| Crystal | Space group | Method | Remark | net magnetic moment μ [μ_B/atom] | lab value |
|---|---|---|---|---|---|
| BeBH$_4$F | #36 | r2SCAN+rVV10 | - | 0.00 | - |
| RbYMnTe$_3$ (rubidium yttrium manganese telluride) | #63 | r2SCAN+rVV10 | - | 0.00 | - |
| Li2Mo3S4 | R-3 | r²SCAN | - | 0.00 | - |
| Ni-Pt-Ag compound NiPt$_2$Ag$_2$ | #166 | r2SCAN+rVV10 | the magnetic order is undecided | 0.00 | - |
| Ca$_3$Sn$_2$Se$_5$ (calcium tin selenide) | #139 | r2SCAN+rVV10 | - | 0.00 | - |
| Na3Ba2AgTe4 | P-3m1 | r2SCAN+rVV10 | - | 0.00 | - |
| AgBeGaO3 | R3m | r²SCAN | - | 0.00 | - |
| Hf$_3$AgC$_2$ (hafnium silver carbide) | #194 | r²SCAN | the magnetic order is undecided | 0.04 | - |
| VMo$_2$O$_6$ (vanadium molybdenum oxide) | #136 | r²SCAN | - | 0.00 | - |
| NiPt | Pm | r²SCAN | the magnetic order is undecided | 0.60 | Ni0.5Pt0.5 (alloy, Fm-3m): saturation moment per atom = 0.22 μB (average moment per atom) |
| ZrW$_3$Re$_4$N$_{12}$ (zirconium tungsten rhenium nitride) | #12 | PBEsol | - | 0.00 | - |
| Hf$_3$SnO$_8$ (hafnium tin oxide) | #2 | r²SCAN | - | 0.00 | - |
| TiSnTe (titanium tin telluride) | #129 | r²SCAN | - | 0.00 | - |
| Ba$_3$W$_2$O$_9$ (barium tungsten oxide) | #167 | r2SCAN+rVV10 | - | 0.00 | - |
| ordered IrSbTe$_{0.5}$S$_{0.5}$ | #4 | r2SCAN+rVV10 | - | 0.00 | - |
| Hg$_{12}$Zn$_5$RhO$_{18}$ (mercury zinc rhodium oxide) | #8 | r²SCAN | - | 0.00 | - |